{"compound": "ordered Al₀.₅Ga₀.₅B₂", "space_group": "C2/m, #12", "method": "GGA-PBEsol", "V/N [Å^3/atom]": 8.9}
{"compound": "FeSe₄V₄", "space_group": "I4/m, #87", "system": "at the lattice parameters of V₄FeS₄", "method": "GGA-PBEsol", "net magnetization [μB/atom]": 0.22}
{"compound": "L12 Co₃Ti", "space_group": "Pm3̄m, #221", "system": "uniaxial strain ε = +2.4% along [111]", "method": "GGA-PBEsol", "remark": "doubtful", "net magnetization [μB/atom]": 0.69}
{"compound": "HfO₉Pb₃Ti₂", "space_group": "Pm, #6", "method": "MACE-MPA-0 (machine-learned potential)", "formation enthalpy [eV per atom]": -2.55}
{"compound": "Sn4H8N2S2", "space_group": "C2/c", "system": "-1% biaxial strain in the (001) plane", "method": "r²SCAN+rVV10", "reciprocal of the direction-averaged inverse hole effective mass [m₀]": 2.323, "total energy per atom referenced to zero strain [meV/atom]": 0.271, "average of the two in-plane principal stresses (tension taken as positive) [GPa]": -0.271}
{"compound": "O₂Si", "space_group": "P6₂22, #180", "method": "rigid-ion Morse (force field)", "ΔE (vs. Fd3̄m phase) [meV/atom]": -62.10}
{"compound": "AgLaPt₄", "space_group": "F4̄3m, #216", "method": "r²SCAN", "D(E) averaged from about 0.2 eV below to about 0.2 eV above EF [states/eV per atom]": 0.705, "polycrystalline shear modulus in the Voigt-Reuss-Hill approximation [GPa]": 64.17, "Hill-averaged Young's modulus [GPa]": 171.0, "elastic stiffness c11 [GPa]": 238.1, "elastic stiffness c12 [GPa]": 135.9, "elastic stiffness c44 [GPa]": 74.75}
{"compound": "Au₅In₂Sn₂", "space_group": "P3̄m1, #164", "system": "at 0.5 GPa", "method": "BEEF-vdW", "remark": "doubtful", "D(E) averaged from about 0.2 eV below to about 0.2 eV above EF [states/eV per atom]": 0.351}
{"compound": "In₄Ni₃PdSr₄", "space_group": "Pm, #6", "system": "+2% isotropic strain within the (010) plane", "method": "r²SCAN", "longest In bond length in the first coordination shell [Å]": 2.961, "ε⊥ (normal to the (010) plane) [%]": -2.396}
{"compound": "Au₃V₂Zn", "space_group": "P4/mmm, #123", "method": "GGA-PBEsol", "formation enthalpy [eV per atom]": -0.05}
{"compound": "La2CdO4", "space_group": "Cmce", "method": "SevenNet-0 (machine-learned potential)", "V/N [Å^3/atom]": 16.5}
{"compound": "O₃SiZn ilmenite", "system": "+2% isotropic strain within the (101̄0) plane", "method": "r²SCAN", "remark": "doubtful", "reciprocal of the direction-averaged inverse hole effective mass [m₀]": 1.684}
{"compound": "BiCu₃In₂", "space_group": "Amm2, #38", "system": "at 10 GPa", "method": "GGA-PBEsol", "V/N [Å^3/atom]": 16.9}
{"compound": "C₂₈H₁₆N₂", "space_group": "C2/c, #15", "system": "at 6 GPa", "method": "rVV10", "remark": "doubtful: the cell isn't fully relaxed", "V/N [Å^3/atom]": 8.1, "observed": "C28H16N2 (C2/c) at ambient pressure: volume = 10.38 Å³/atom (190 K, diffraction)"}
{"compound": "Au₂LiSb", "space_group": "P4/mmm, #123", "method": "PET-MAD-S 1.6 (machine-learned potential)", "V/N [Å^3/atom]": 18.9}
{"compound": "Pb₆S₈Si", "space_group": "F4̄3m, #216", "method": "GGA-PBEsol", "formation enthalpy [eV per atom]": -0.41}